DFT results

Crystal, Space group, Case, Method, Atomic volume [A^3/atom], measured
Ge1 Pd1 Ru1, P63/mmc, -, PET-OMat-S (machine-learned potential), 15, -
ordered In0.5Ga0.5P0.25As0.75, P3m1, +3.6% axial strain in the [0001] direction, PBEsol, 25, -
C6 N6 Na2 Os1 Zn1, Fm-3m, -, PBEsol, 18, -
scandium vanadate, P2/c, -2.4% axial strain in the [010] direction, PBEsol, 10, unstrained ScVO4 (I41/amd): volume 11.72 Å³/atom (diffraction)
Bi1 Cs1 F6 Rb2, R3, +0.5% biaxial strain parallel to (0001), PBEsol, 23, -
Ga1 La1 Se2, P21, at p = 2 GPa, HISS+SOC, 24, -
Y3C, R-3m, -, LDA, 24, -
ordered AlAs0.2Sb0.8, R3m, at p = 2 GPa, PET-MAD-S 1.6 (machine-learned potential), 27, -
As1 Ca4 O1 Sb1, I4mm, -0.8% biaxial strain parallel to (100), LDA, 22, -
1T-VTe2, P-3m1, -, BEEF-vdW, 27, VTe2 (C2/m): volume 24.47 Å³/atom (diffraction)
Al1 As1 Ga2 P2, Imm2, +3% biaxial strain parallel to (010), r²SCAN, 22, -
Fr2Rb6TeSe3, Fmm2, -, r²SCAN, 48, -